RuO2 (P42/mnm)
functional: DFT-r2SCAN
average volume per atom: 10.4 A^3/atom
observed: volume = 10.45 Å³/atom (diffraction)

Ag2CdGeSe2Te2 (Fmm2)
functional: DFT-PBEsol
average volume per atom: 28.4 A^3/atom

Mo2TiSi3Ge3 (C2)
functional: DFT-HSE06
average volume per atom: 14.2 A^3/atom

MoTa2O6 (C2/m)
functional: PET-OMat-S (machine-learned potential)
average volume per atom: 12.3 A^3/atom

TiTaNbRh (F-43m)
functional: DFT-PBEsol
average volume per atom: 15.7 A^3/atom

Ni4Pd (I4/m)
functional: EAM (force field)
average volume per atom: 11.8 A^3/atom

rock salt CdS (Fm-3m)
functional: DFT-HSE06
average volume per atom: 20.3 A^3/atom
observed: CdS (F-43m): volume = 24.81 Å³/atom (diffraction)

Ag6SiGeTe8 (Pm)
functional: DFT-r2SCAN
average volume per atom: 30.7 A^3/atom

In4AuIrCa2 (Pm)
functional: DFT-HSE06
average volume per atom: 23.2 A^3/atom

Hf3Ti2S5Se5 (Cm)
functional: r²SCAN+D3(BJ)
average volume per atom: 22.7 A^3/atom

Na5InO4 (Pmmn)
functional: MACE-MPA-0 (machine-learned potential)
average volume per atom: 16.0 A^3/atom

AlNiScN (P4/nmm)
functional: PET-OMat-S (machine-learned potential)
average volume per atom: 13.0 A^3/atom

MoNbW6Ta2 (Amm2)
functional: r²SCAN+SOC
average volume per atom: 16.4 A^3/atom

SrGeS3 (Pm-3m)
functional: DFT-HSE06
average volume per atom: 21.7 A^3/atom

AuAgCs2Cl6 (I4/mmm)
functional: DFT-r2SCAN
average volume per atom: 29.7 A^3/atom
observed: volume = 29.98 Å³/atom (diffraction)

Mg2HfTiP4 (P-1)
functional: MACE-MPA-0 (machine-learned potential)
average volume per atom: 17.9 A^3/atom

CaRhO3 (Cmcm)
functional: DFT-r2SCAN
average volume per atom: 11.1 A^3/atom

Mo4CrTa (P2/m)
functional: DFT-HSE06
average volume per atom: 15.2 A^3/atom

Ga2TeSe2 (P1)
functional: DFT-PBEsol
average volume per atom: 26.6 A^3/atom
observed: Ga2TeSe2 (I41md): volume = 28.26 Å³/atom (diffraction)

In2Al2IrBa (Pmc2_1)
functional: HISS
average volume per atom: 23.2 A^3/atom

CuAs2Se (P3m1)
functional: r²SCAN+D3(BJ)
average volume per atom: 20.8 A^3/atom

V5Nb (P2/m)
functional: DFT-HSE06
average volume per atom: 13.9 A^3/atom

Pt2Mo3Nb3 (R32)
functional: DFT-PBEsol
average volume per atom: 16.0 A^3/atom

t-NbLaO4
functional: PET-MAD-S 1.6+D3(BJ) (machine-learned potential)
average volume per atom: 14.0 A^3/atom
observed: NbLaO4 (C2/c): volume = 13.85 Å³/atom (diffraction)

ordered Ba0.125Ca0.875Pb2 (Pm)
functional: PET-MAD-S 1.6 (machine-learned potential)
average volume per atom: 31.7 A^3/atom

Ga3La3Ge (Imm2)
functional: DFT-PBEsol
average volume per atom: 25.0 A^3/atom

AuPd2Ba4 (R-3m)
functional: DFT-r2SCAN
average volume per atom: 33.8 A^3/atom

HgAuCu4Sb2S8 (Amm2)
functional: DFT-r2SCAN
average volume per atom: 21.3 A^3/atom

BeZn3S2Se2 (R3m)
functional: SevenNet-0 (machine-learned potential)
average volume per atom: 20.4 A^3/atom

SnSrBaGeN4 (I-4)
functional: DFT-r2SCAN
average volume per atom: 16.5 A^3/atom

Cu2AgMg (I4/mmm)
functional: DFT-PBEsol
average volume per atom: 14.2 A^3/atom

SnIn6Ba2 (P-3m1)
functional: DFT-PBEsol
average volume per atom: 29.1 A^3/atom